We ran r²SCAN+SOC on BaSr2CaTe4 [P2/m] (+1% biaxial strain in the (100) plane) and found that its cell volume per atom is 38.5 Å³ per atom.
We ran HSE06 on Ba4GeP [P4/mmm, No. 123] and found that its lowest Γ-point phonon frequency excluding acoustic modes (imaginary reported as negative) is 31.87 cm⁻¹.
We ran LDA on HfTi3Pd2 [P4mm, No. 99] and found that its cell volume per atom is 15.9 Å³ per atom.
We ran HSE06 on MgRuSn [Pmmm] (on the lattice of MgRuGa) and found that its computed bandgap is 0.00 eV.
When MgHg3SeTe2S [Pm] is calculated with HISS, the cell volume per atom is 30.3 Å³ per atom.
We ran PBEsol on Cs4Cd2Se3S [Cm] and found that its average electronic part of the relative permittivity is 4.447 and its directionally averaged long-wavelength refractive index is 2.109.
We ran HSE06 on wurtzite ZnTe [P63mc] (+1.12% shear strain between [0001] and [1-100]) and found that its computed bandgap is 2.26 eV. Experiment gives ZnTe (P63mc) a band gap of 2.3 eV (nanostructure, micro-photoluminescence of single nanowires at room temperature).
When CoAuNi [I4mm, No. 107] is calculated with EAM (force field), the C44 is 79.15 GPa, the Poisson's ratio (Hill) is 0.383, the polycrystalline longitudinal elastic wave velocity vl is 3.887 km/s, the vt (polycrystal) is 1.690 km/s and the θD^el is 241.5 K.